Computed values

Q: What does rev-vdW-DF2 give for TiSnPtSe6 (space group R3)?
A: The volume is 24 Å³/atom.

Q: What does WC give for Ca3Mn2N4 (space group C2/m) (spins ferromagnetic)?
A: The magnetic moment is 0.1 μB/atom.

Q: What does SCAN+rVV10 give for TaCu$_3$S$_3$Te (space group R3m) (-1% [1$\bar{1}$00] uniaxial strain)?
A: The theoretical band gap is 1.7 eV.

Task: estimate the DFT-PBEsol result for Y8P4TeSe3 (space group Imm2).
Answer: density of states within about 0.4 eV of the Fermi level 0.359 states/eV per atom

Q: What does SevenNet-0 (machine-learned potential) give for Ga$_3$Se$_2$ (space group R$\bar{3}$m) (remark: doubtful: it relaxed to a cell whose proportions differ from the given one's by over 8%)?
A: The lowest optical phonon at the zone centre (negative if imaginary) is -30.55 cm⁻¹.

Task: estimate the DFT-HSE06 result for YAgF$_4$ (space group P4/mmm) (remark: doubtful).
Answer: hole mass (harmonic mean over directions) 6.559 m_e

Task: estimate the PET-OMat-S (machine-learned potential) result for CrB2 (space group R-3m).
Answer: volume 8 Å³/atom
When CrB2 (P6/mmm) is measured, the volume is 7.82 Å³/atom (diffraction).

Task: estimate the DFT-HSE06 result for Zr$_4$Ca$_4$O$_{11}$ (space group Amm2).
Answer: formation energy -3.2 eV/atom

Q: What does DFT-HSE06 give for ZnS (space group P6$_3$mc) ([1$\bar{1}$00] axis strained by +2.25%, remaining dimensions unchanged)?
A: The theoretical smallest direct gap is 3.248 eV.
When unstrained ZnS (zincblende, F-43m) is measured, the band gap is 3.66 eV (300 K, direct).

Q: What does PET-OMat-S (machine-learned potential) give for Mg2Be4Se3Te3 (space group P3m1) (remark: without LO-TO splitting)?
A: The highest zone-center phonon is 532 cm-1.

Q: What does rigid-ion Morse (force field) give for α-SrSiO$_3$ (space group C2/c) (-1.5% (010) biaxial strain, out-of-plane dimension fixed)?
A: The energy relative to the unstrained cell is 3.374 meV/atom and the mean in-plane stress, positive in tension is -2.450 GPa.

Q: What does DFT-HSE06 give for Lu2Si2S7 (space group C2/m)?
A: The volume is 24 Å³/atom.

Q: What does RPA@PBEsol give for TiAg (space group P4/mmm) (remark: doubtful: it includes the strain energy of another functional's geometry)?
A: The energy relative to the R-3m order is -69.03 meV/atom.

Task: estimate the DFT-PBEsol result for AuRuF$_6$ (space group R$\bar{3}$m).
Answer: largest spin moment on one atom 1.663 μB

Task: estimate the PBEsol+SOC result for Al$_3$Ag$_3$Co$_2$ (space group P4/mmm) (at 5 GPa).
Answer: magnetic moment 0.1 μB/atom

Q: What does DFT-PBEsol give for Si$_5$Ge$_6$C (space group Pm) (at 6 GPa)?
A: The density of states within about 0.4 eV of the Fermi level is 0.088 states/eV per atom.